Cs1 I2 In1 (P-3m1), (10-10) surface, 13.4 Å film; r²SCAN; IP: 5.32 eV
As2 Co1 Ni1 (P-3m1); PBEsol; density of states N(E) averaged over approximately E$_F$ ± 0.2 eV: 0.696 states/eV per atom; ⟨v$_F$⟩: 4.414 10⁵ m/s
CsNiCl3 (P63/mmc); PBE; bulk modulus K: 15 GPa; vs experimental value: bulk modulus = 22 GPa (295 K, from ultrasonic elastic constants)
cubic BAs; PBEsol; volume per atom: 13.8 Å3/atom; vs experimental value: volume = 13.63 Å³/atom (diffraction)
As1 In4 Sb3 (P-43m), Pb atom occupying an In lattice site, 1 in 16; HSE06; calculated ε(lowest unoccupied) − ε(highest occupied): 0.000 eV; max. atomic spin moment m$_s$: 0.036 μB
marcasite FeS$_2$ (Pnnm), neutral interstitial Cu, 24-atom cell, Fe-rich; PET-OMat-S (machine-learned potential); E$_f$: 2.96 eV
1T-PtSe2 (P-3m1), sheet, 1 layer; rev-vdW-DF2; calculated min. direct gap: 1.561 eV
As1 Nb2 P1 (Imm2), (010) surface, 3.4 Å film; WC (remark: doubtful: it includes the strain energy of another functional's geometry); γ$_{surf}$: 2.12 J/m2
2H-SnS$_2$ (P-3m1), 2D sheet, 4 layers; r2SCAN+D3(BJ); IP: 6.93 eV; vs experimental value: SnS2 (P-3m1): ionisation energy = 6.54 eV
Co (Fm-3m), (001) surface, 19.0 Å film; RPBE; total magnetic moment per atom: 1.67 μB per atom
C2 Si1 Zr1 (P6$_3$mc), (10-10) surface, 5.7 Å film; r²SCAN; γ$_{surf}$: 1.43 J/m2
Na1 Sb1 Zn1 (P4/nmm), (100) surface, 8.8 Å film; PBEsol; EA: 3.27 eV
vacancy-ordered double perovskite Cs$_2$PtBr$_6$, (110) surface, 3.9 Å film; PBE; γ$_{surf}$: 0.10 J/m2
chalcopyrite CdSnAs2 (I-42d), (110) surface, 4.3 Å film; PBE; IP: 5.34 eV
ullmannite NiSbS; r²SCAN; density of states N(E) averaged over approximately E$_F$ ± 0.4 eV: 0.452 states/eV per atom
S3 Se5 W4 (P3m1), neutral antisite Se on the W sublattice (site 1 of 4), 36-atom cell, from the pure elements; PBE+rVV10L (remark: doubtful: it includes the strain energy of another functional's geometry); E$_f$: 5.05 eV
C2 Mo1 Si1 (P6$_3$mc), (11-20) surface, 7.8 Å film; rev-vdW-DF2; density of states N(E) averaged over approximately E$_F$ ± 0.2 eV: 0.503 states/eV per atom
NbWSe4 (Cm), sheet, 1 layer; optB88-vdW; calculated bandgap: 0.00 eV
Mo3 Re1 Te8 (Pmm2), neutral antisite Mo on the Te sublattice (site 4 of 4), 24-atom cell, from the pure elements; rVV10; E$_f$: 3.89 eV
SnPb2SiCGe3 (Amm2), (010) surface, 12.4 Å film; PBEsol; γ$_{surf}$: 0.81 J/m2
Mg1 O8 Zn7 (Fm-3m); PBEsol+D3(BJ); volume per atom: 9.4 Å3/atom
Al1 Co1 (P4/mmm), Zn atom occupying an Al lattice site, under -2% of biaxial strain in the (001) plane, 1 in 16; PBE; lattice parameter a: 2.794 Å; cell parameter along the c axis: 2.907 Å; mean dopant-site bond length (CN = 8): 2.470 Å; relative variation of the volume per atom: -0.054 %
As1 Ga1 In1 P1 (P3m1), (11-20) surface, 4.1 Å film; PBE; EA: 3.65 eV
CdI2-type FeBr$_2$ (P-3m1), 2D sheet, 2 layers; rev-vdW-DF2; work function φ: 5.42 eV